compound & space group & case & expt. & theory & remark & result \\
\hline
CaCd2P2 & P-3m1 & - & - & PBEsol+D3(BJ) & doubtful: it includes the strain energy of another functional's geometry & E_f -0.58 eV per atom \\
Pb2MgS2Se & P-3m1 & - & - & rev-vdW-DF2 & - & hole conductivity effective mass (directional harmonic mean) 0.227 m_0 \\
α-GeTe & R3m & +2% biaxial strain in the (0001) plane & unstrained GeTe (R3m): longitudinal speed of sound = 3.3 km/s (polycrystal, resonant ultrasound spectroscopy), transverse speed of sound = 1.74 km/s (polycrystal, 300 K, resonant ultrasound); unstrained GeTe (trigonal, distorted NaCl, R3m): Debye temperature = 205 K (calorimetric, 3-D Debye fit to heat capacity, 50 K to room temperature) & PBEsol & - & aggregate compressional wave velocity V_P 3.375 km s⁻¹; transverse elastic wave velocity in the polycrystal 1.922 km s⁻¹; Debye characteristic temperature from elastic data 212.5 K \\
BaCu2O2 & I4/mmm & - & BaCu2O2 (I41/amd): volume = 16.48 Å³/atom (diffraction) & r2SCAN & - & volume per atom 13.6 Å³ per atom \\
Ta3AlC & Pm-3m & - & - & rev-vdW-DF2 & - & bulk modulus 213 GPa \\
HfWRuC & P-6m2 & - & - & r2SCAN & - & lattice parameter along the a axis 3.053 Å; c 13.65 Å; density ρ 14.32 g/cm³; average nearest-neighbor distance 2.314 Å \\
MgZnSe2 & P3m1 & -1% biaxial strain in the (0001) plane & - & revTPSS & - & volume per atom 24.2 Å³ per atom \\
NaH & Fm-3m & at 6 GPa & - & LDA & - & calculated E_g 3.73 eV \\